Crystal & Symmetry & Case & Method & Bulk modulus B [GPa] & experiment \\
\hline
Ti$_2$TaNb & No. 216 & - & PBE & 138 & - \\
TlAuS & No. 62 & - & r2SCAN+rVV10 & 29 & - \\
fcc lanthanum trihydride & - & - & r²SCAN & 81 & bulk modulus 90 GPa \\
tetragonal dysprosium nickel silicide DyNi2Si2 & I4/mmm & - & PBE & 138 & - \\
delafossite silver nickelate & No. 166 & - & PBE & 146 & - \\
Tl2HgBr4 & P21 & - & r2SCAN+rVV10 & 15 & - \\
Na$_2$CaAl$_2$Si$_2$B$_{12}$ & No. 139 & no spin & r²SCAN & 116 & - \\
Na$_2$(OH)I & No. 11 & - & PBE & 11 & - \\
aluminum tantalate (AlTaO$_4$) & No. 88 & - & r²SCAN & 257 & - \\
LaY4N5 & R-3m & - & r²SCAN & 159 & - \\
lead bismuth oxyiodide (PbBiO$_2$I) & No. 63 & - & r2SCAN+rVV10 & 49 & PbBiO2I (tetragonal Sillen X, I4/mmm): bulk modulus 43 GPa (powder, 300 K, high-pressure synchrotron XRD) \\
SrCdBi2 & I4/mmm & - & r²SCAN & 35 & - \\